cubic Pt3Ag (Pm-3m, #221) by MACE-MPA-0 (machine-learned potential) => volume 15.9 Å³ per atom [experiment: volume = 14.83 Å³/atom (diffraction)]
rhombohedral YAlO3 (R-3c, #167) by LDA => mean electron mass 1.05 electron masses
trigonal W3TiS5Se3 (P3m1, #156) by rev-vdW-DF2 => density of states within about 0.4 eV of the Fermi level 0.198 states/eV per atom
wurtzite ZnSe (P63mc), +1.6% uniaxial strain along [0001] by LDA => computed band gap 1.43 eV [experiment: unstrained ZnSe (wurtzite, P63mc): band gap = 2.8 eV (300 K, direct)]
Ta2CS (R-3m), -2.4% biaxial strain in the (10-10) plane by r2SCAN => volume 13.4 Å³ per atom
Si2N2O (Cmc21), +1% uniaxial strain along [001] by PBE => lowest optical phonon at the zone centre (negative if imaginary) 168.1 cm⁻¹, mean electronic relative permittivity 3.360, long-wavelength refractive index (mean over directions) 1.833 [experiment: unstrained Si2N2O (sinoite, Cmc21): refractive index = 1.855 (at 589 nm, greatest principal value)]
Sc2Mn2N3Cl3 (P-6m2) by PBE => volume 16.3 Å³ per atom
Ge2C3 (R-3m) by rVV10 => volume 11.6 Å³ per atom
tetragonal Pb2SbTaO6 (P4/mmm, #123) by SCAN => density of states within about 0.2 eV of the Fermi level 0.199 states/eV per atom
CsCl-type IrAl, at a pressure of 1.5 GPa by LDA => mean Fermi velocity 4.487 10⁵ m/s
cubic AlSb (F-43m, #216), +1% uniaxial deformation along [111], cell otherwise fixed by PBE+D3(BJ) (remark: doubtful: the k-points may have missed a band edge, or a crossing of bands) => mean electron mass 0.34 electron masses [experiment: unstrained AlSb (F-43m): electron mass = 0.3 m_e (approximate)]
tetragonal YNi2B2C (I4/mmm, #139), -1% [001] uniaxial strain by PBEsol => volume 10.5 Å³ per atom